DFT results

- monoclinic Mg2Cd2STe3 in Cm: WC bulk modulus K 45 GPa
- tetragonal HfMo5 in P4/mmm: r²SCAN bulk modulus K 230 GPa
- trigonal HfZrSnC in P-3m1: HSE06 bulk modulus K 144 GPa
- Mn3CoSn8 in P422: PBEsol (remark: doubtful) bulk modulus K 94 GPa
- rhombohedral KCa2InCl6 in R3: PBEsol bulk modulus K 25 GPa
- Sr8Pt2PdAu in P-1: r²SCAN bulk modulus K 18 GPa
- WC-type NbN, under 2.5 GPa: PET-OMAD-S (machine-learned potential) bulk modulus K 307 GPa; vs experimental value: NbN (hexagonal epsilon-NbN, P63/mmc) at ambient pressure: bulk modulus = 373.3 GPa (ceramic, 300 K, ultrasonic interferometry)
- orthorhombic EuPd2Pt2Ag in Imm2: r²SCAN bulk modulus K 141 GPa
- tetragonal Ti2Ru3IrAl2 in P4/mmm: PBEsol bulk modulus K 235 GPa
- Al2CO in R-3m: MACE-MPA-0 (machine-learned potential) bulk modulus K 182 GPa
- hexagonal ScZrCu2Ga2 in P-6m2: PBEsol bulk modulus K 114 GPa
- TaNi in Cmcm: PBEsol bulk modulus K 232 GPa
- monoclinic V4C2As3P in Pm: rVV10 bulk modulus K 65 GPa
- monoclinic V2Cu in P2_1/m: PET-MAD-S 1.6 (machine-learned potential) bulk modulus K 164 GPa
- monoclinic ordered Cd0.75Zn0.25Te in Pm: Stillinger-Weber (force field) bulk modulus K 45 GPa
- tetragonal Hf3Mn2Pd in P4/mmm: PBEsol bulk modulus K 176 GPa